Computed values

r²SCAN+rVV10 run on CaSnF5 (calcium tin fluoride) (P-1) finished: formation energy from the elements = -3.3 eV per atom
r²SCAN run on Na5AsS4F2 (Amm2) finished: d_h = 3.1 pC/N, algebraically smallest principal piezoelectric strain constant under a polar-axis field = -9.1 pC/N, largest shear piezoelectric strain constant = 31.1 pC/N, largest squared coupling factor of the thickness-shear mode = 15.7 %
r²SCAN run on LaNi2Rh2Si (Cmmm) finished: average volume per atom = 15 A^3/atom
r²SCAN+rVV10 run on TlAg2InTe4 (thallium silver indium telluride) (I-42m) finished: formation energy from the elements = -0.2 eV per atom
rev-vdW-DF2 run on K4H3(OH) (Fmm2) finished: ρ = 1.64 g/cm3, formation energy with respect to competing phases = 15 meV atom⁻¹
PBEsol, quasi-harmonic to first order run on HoCd (Pm-3m) finished: mean linear thermal expansivity at 300 K calculated with the PBEsol functional = 11.5 10⁻⁶/K, PBEsol mean coefficient of linear thermal expansion (CLTE) between 300 and 1000 K = 11.5 10⁻⁶/K, thermodynamic Gruneisen parameter γ_th from PBEsol at T = 300 K = 1.31
PBEsol run on 1T-NiTe2 (P-3m1) finished: resistivity of a square wire of width 8 nm at 300 K = 33.5 μΩ-cm
r²SCAN+rVV10 run on Sb(SO4)F (P-1) finished: formation energy from the elements = -1.6 eV per atom
r²SCAN run on Sr3Ca2SnS6 (strontium calcium tin sulfide) (P1) finished: formation energy from the elements = -2.1 eV per atom
the Bethe-Salpeter equation (on r²SCAN's bands) run on yttrium hydride oxide (P-43m) finished: BSE binding energy of the lowest singlet exciton = 0.516 eV, energy offset ΔE of the lowest optically bright exciton from the lowest singlet state = 0.000 meV, total oscillator strength f_tot of the first bright exciton = 2.87 per nm³, oscillator strength of the first bright exciton along its strongest polarization direction = 2.9 per nm³
r²SCAN run on LaHoO2Te (I4mm) finished: Debye-averaged speed of sound = 2.22 km s⁻¹, maximum speed of sound in any direction = 4.86 km s⁻¹, lowest elastic wave velocity along any direction = 1.35 km s⁻¹, Z_ac (polycrystalline) = 30.5 MRayl, κ_min (Cahill, 300 K) = 0.58 W/(m K)
r²SCAN run on BaSr3Pb3Si (barium strontium lead silicide) (Imm2) finished: formation energy from the elements = -0.7 eV per atom
r²SCAN, averaged at 300 K run on beta-silver gallium oxide finished: average effective mass of holes = 6.35 m_e
HSE06 run on LiAlSbN3 (P2_1) finished: calculated E_g = 3.4 eV
r²SCAN run on LaIrSi3 (lanthanum iridium silicide) (I4mm) finished: average volume per atom = 18 A^3/atom; vs measured: volume 17.99 Å³/atom (diffraction)
r²SCAN run on Sr2NF (I41/amd) finished: calculated E_g = 1.4 eV
r²SCAN+rVV10 run on Pt3In5Bi (P3m1) finished: ρ = 11.31 g/cm3, formation energy with respect to competing phases = 23 meV atom⁻¹, energy of cohesion = 4.31 eV per atom, total density of states (TDOS) at E_F = 0.35 per eV per atom
r²SCAN+rVV10 run on ZnSnS3 (zinc tin sulfide) (R3m) finished: formation energy from the elements = -0.6 eV per atom
r²SCAN run on Ba-Sr compound BaSr2 (Cmcm) finished: average volume per atom = 60 A^3/atom
PBEsol run on La2MgSi2 (lanthanum magnesium silicide) (P4/mbm) finished: net spin moment = 0.0 μ_B/atom
r²SCAN+rVV10 run on NaMgCl3 (sodium magnesium chloride) (R3c) finished: static ε_r = 7
r²SCAN+rVV10 run on TlAsS2 (R-3m) (remark: without LO-TO splitting) finished: maximum zone-center phonon frequency (no LO-TO splitting) = 268 1/cm
r²SCAN run on CeRu4P12 (cerium ruthenium phosphide) (Im-3) finished: site magnetic moment (max.) = 0.69 Bohr magnetons
r²SCAN+rVV10 run on HfHCl (R-3m) finished: width of the energy window where the principal components of Re ε differ in sign = 0.00 eV, C* = 18, CIELAB L* = 70, colour coordinate a* = -1, yellowness (b*) = 18, solar absorptance α_s (flat surface) = 66 %